DFT results

* chalcopyrite copper aluminium diselenide, B at the Al position (B_Al), 1 in every 8 substituted: r²SCAN+D3(BJ)+SOC substitutional energy 2.54 eV
* delafossite PdRhO₂, (101̄0) facet, 5.2 Å thick film: HISS computed electronic band gap 0.00 eV [expt.: bulk PdRhO2 (R-3m): band gap = 0 eV (metallic, no gap)]
* HfSc₄N₄ in R3̄m, (101̄1) facet, 5.5 Å thick film: HSE06 (remark: doubtful: it includes the strain energy of another functional's geometry) E_surf 2.36 J/m²
* Sc3PtC in Imma, neutral Pt vacancy, 30-atom cell: r²SCAN+SOC DOS within ~0.4 eV of EF 0.734 states/eV per atom
* Sn₄MnTe₅ in I4, (110) facet, 13.8 Å thick film: PBEsol (remark: not the ground state) E_surf 0.32 J/m²
* UNa₂O₃ in C2/m: PBEsol a-axis lattice constant 5.961 Å, lattice parameter b 10.21 Å, unit-cell edge length c 5.894 Å, D_calc 6.553 g/cm^3, average nearest-neighbor distance 2.305 Å, conventional unit cell angle β 110.2 °
* Hg₆CdMgSe₈ in Amm2, neutral Se vacancy (V_Se) (next to 1 Cd and 3 Hg), 32-atom supercell, elemental reference states: PBEsol defect formation energy 1.66 eV
* Al2SeSTe in Cc: HSE06 median energy of optical transitions 6.635 eV
* RhMnSrGe₂ in I4̄m2: SevenNet-l3i5 (machine-learned potential) c44 38.96 GPa, Poisson's ratio (Hill) 0.276, longitudinal wave speed cL in a polycrystal 3.742 km/s, transverse acoustic velocity vT in polycrystalline form 2.082 km/s, θD from the mean sound velocity 255.6 K
* TmRe2 in P63/mmc: PBEsol DOS within ~0.4 eV of EF 2.637 states/eV per atom, near-EF spin polarization -73.93 %, largest local spin magnetic moment μ_spin 1.480 μ_B
* Ga₃Co₄Hf₂ in C2/m, (001) facet, 7.8 Å thick film: PBEsol E_surf 1.41 J/m²
* strontium yttrium oxide in I4₁/amd: PBEsol computed largest gap near EF 3.791 eV, computed energy gap between occupied and unoccupied states 3.791 eV [expt.: SrY2O4 (Pnma): band gap = 6.1 eV (vacuum-ultraviolet reflectance)]
* CuZn2P2O8 in P-1, (001) surface, 12.3 Å film: PBEsol E_vac − E_VBM 7.15 eV
* calcium hexafluorotitanate in C2/m, (100) facet, 4.1 Å thick film: HSEsol (remark: doubtful: it includes the strain energy of another functional's geometry) E_surf 0.37 J/m²
* 1T-tantalum(IV) sulfide in P3̄m1, Pb at the Ta position (Pb_Ta), 11.1% Pb doping: r²SCAN+D3(BJ) a-axis lattice constant 3.464 Å, unit-cell edge length c 5.827 Å, mean dopant-site bond length (CN = 6) 2.685 Å, ΔV_atom/V_atom 4.329 %
* Bi₂ZrHf₃As₂ in P3m1, (112̄0) facet, 9.8 Å thick film: r²SCAN DOS within ~0.2 eV of EF 0.423 states/eV per atom